Ag3NbTe4 in P-43m, #215 was studied in r2SCAN+rVV10, where its ΔHf equals -0.3 eV/atom.
Within r2SCAN+rVV10, Sc2Rh3Bi in P4/mmm is found to have a ΔHf of -0.7 eV/atom.
Li2WS4 in I-42m, #121 was studied in r2SCAN+rVV10, where its ΔHf equals -0.9 eV/atom.
Within r²SCAN, scandium niobate in I-4, #82 is found to have a ΔHf of -3.3 eV/atom.
Sc2SiI2 in R-3m, #166 was studied in r2SCAN+rVV10, where its ΔHf equals -1.2 eV/atom.
Within r²SCAN, Ru4SiP in Pmn21, #31 is found to have a ΔHf of -0.4 eV/atom.
InAlO3 in P63/mmc, #194 was studied in r2SCAN+rVV10, where its ΔHf equals -2.6 eV/atom.
Ra2BaTiO5 in P4/mmm was studied in r²SCAN, where its ΔHf equals -3.0 eV/atom.
Within r²SCAN, RbMgInF6 in F-43m is found to have a ΔHf of -3.2 eV/atom.
Within r²SCAN, LiLaSb in F-43m, #216 is found to have a ΔHf of -0.9 eV/atom.
Within r²SCAN, Ni2ZnSi2 in P-3m1, #164 is found to have a ΔHf of -0.4 eV/atom.
CuAlTeSe in I212121 was studied in HSE06+D3, where its ΔHf equals -0.6 eV/atom.
Ti8N5 in P-4m2, #115 was studied in r²SCAN, where its ΔHf equals -1.6 eV/atom.
BaPt in Cmcm was studied in GGA-PBE, where its ΔHf equals -0.7 eV/atom.
GaAcO3 in Pm-3m was studied in r²SCAN, where its ΔHf equals -3.0 eV/atom.
L12 Pt3Ga was studied in r²SCAN, where its ΔHf equals -0.5 eV/atom. Experimentally, it has a formation enthalpy of -165 kJ/mol (powder, direct synthesis calorimetry at 1373 K).